{"compound": "Bi₂CaO₄", "space_group": "P1", "method": "HSE06", "computed least direct gap [eV]": 4.08}
{"compound": "CaMn₂N₂", "space_group": "P-3m1", "method": "HSE06", "computed least direct gap [eV]": 1.37}
{"compound": "BeCl₂ (beryllium chloride)", "space_group": "I-43m", "method": "PBE0", "computed least direct gap [eV]": 8.77, "density [g/cm³]": 1.67, "energy above competing phases [meV/atom]": 23, "measured": "BeCl2 (orthorhombic, Ibam): density 1.9 g/cm³ (298 K)"}
{"compound": "AsK₂O₆Ta", "space_group": "Fm-3m", "method": "r²SCAN", "computed least direct gap [eV]": 2.71}
{"compound": "Sr₂RuC₁₈H₁₈Br₆", "space_group": "P-3", "method": "HSE06", "computed least direct gap [eV]": 2.58, "computed band gap with spin-orbit coupling [eV]": 2.46}
{"compound": "GeSe (germanium selenide)", "space_group": "Pbam", "method": "HSE06", "computed least direct gap [eV]": 0.79, "computed band gap with spin-orbit coupling [eV]": 0.69, "measured": "GeSe (orthorhombic layered, Pnma): smallest direct gap 1.21 eV (300 K, photoreflectance); GeSe (orthorhombic, Pnma): band gap 1.16 eV"}
{"compound": "BaMg7Al4Te14", "space_group": "Cm", "method": "r2SCANh", "computed least direct gap [eV]": 3.06, "density [g/cm³]": 4.12}
{"compound": "Mg11Zn(NO3)2(OH)14F8", "space_group": "P1", "method": "HSE06", "computed least direct gap [eV]": 4.95}
{"compound": "Ag₂Ni₂O₉Te₃", "space_group": "R3", "method": "r2SCAN+U", "computed least direct gap [eV]": 2.81}
{"compound": "SnSe (tin selenide)", "space_group": "Pnnm", "method": "HSE06", "computed least direct gap [eV]": 0.99, "density [g/cm³]": 5.82, "energy above competing phases [meV/atom]": 20, "measured": "SnSe (Pnma): smallest direct gap 1.3 eV (bulk); SnSe (orthorhombic, Pnma): density 6.179 g/cm³ (300 K)"}
{"compound": "PbSc₂SeTe₃", "space_group": "R3m", "method": "r²SCAN", "computed least direct gap [eV]": 1.31}
{"compound": "chalcopyrite CdGeAs2", "space_group": "I-42d", "method": "HSE06", "computed least direct gap [eV]": 0.52, "measured": "band gap 0.53 eV"}
{"compound": "Li₂Te (lithium telluride)", "space_group": "Pnma", "method": "HSE06", "computed least direct gap [eV]": 3.41, "computed band gap with spin-orbit coupling [eV]": 2.87, "density [g/cm³]": 3.71, "energy above competing phases [meV/atom]": 45, "measured": "Li2Te (fluorite, Fm-3m): density 3.39 g/cm³ (X-ray)"}
{"compound": "CsGa₄Na₃Sb₁₆", "space_group": "Pm", "method": "HSE06", "computed least direct gap [eV]": 0.72}
{"compound": "H₃Mg₂NO₆", "space_group": "P2₁", "method": "HSE06", "computed least direct gap [eV]": 5.32}
{"compound": "ilmenite-type CuO₃V", "space_group": "R-3", "method": "HSE06", "computed least direct gap [eV]": 1.84, "density [g/cm³]": 5.29, "energy above competing phases [meV/atom]": 123}